1. C12H12S4 (P21/c), at 4 GPa: HSE06+D3(BJ) volume 8.5 Å^3/atom [observed: C12H12S4 (P21/c) at ambient pressure: volume = 10.66 Å³/atom (296 K, diffraction)]
2. Nb6FeRh (Pm-3, #200): DFT (LDA) volume 15.9 Å^3/atom
3. Bi3SbSe2Te4 (Pm, #6), biaxial ε∥ = -1%, (010) plane: PET-MAD-S 1.6+D3(BJ) (machine-learned potential) volume 31.7 Å^3/atom
4. ZrTa3C2 (C2/m): PET-MAD-S 1.6 (machine-learned potential) volume 14.4 Å^3/atom
5. WVS4 (Cm): vdW-DF-cx volume 17.1 Å^3/atom
6. Cd3Hg5S7Se (P3m1): DFT (r2SCAN) volume 26.3 Å^3/atom
7. CoPt7 (I4/mmm, #139), biaxial ε∥ = +1.6%, (001) plane: DFT-PBEsol volume 14.7 Å^3/atom
8. MgNi2B2 (I4/mmm, #139): DFT (LDA) volume 9.5 Å^3/atom
9. rocksalt neptunium monotelluride: PET-OMat-S (machine-learned potential) volume 30.2 Å^3/atom
10. TiSiGe (P2/c, #13), biaxial ε∥ = -4.5%, (010) plane: PET-OMAD-S (machine-learned potential) volume 13.6 Å^3/atom
11. Ti3Ag3Au (Cmmm, #65), biaxial ε∥ = -2.4%, (010) plane: DFT (r2SCAN) volume 16.6 Å^3/atom
12. Mg4In3Sn (P4/mmm, #123): DFT (r2SCAN) volume 22.8 Å^3/atom
13. BaMgO2 (P4/mmm, #123): OFR2 volume 16.4 Å^3/atom
14. V4Nb2MoWTe16 (Amm2, #38): rVV10 volume 26.9 Å^3/atom
15. C6H7FO3 (P1, #1), pressure: 1 GPa: r2SCAN+D3(BJ) volume 7.7 Å^3/atom [observed: C6H7FO3 (P1) at ambient pressure: volume = 8.39 Å³/atom (150 K, diffraction)]
16. KNCO (R3m, #160): DFT-PBEsol volume 19.7 Å^3/atom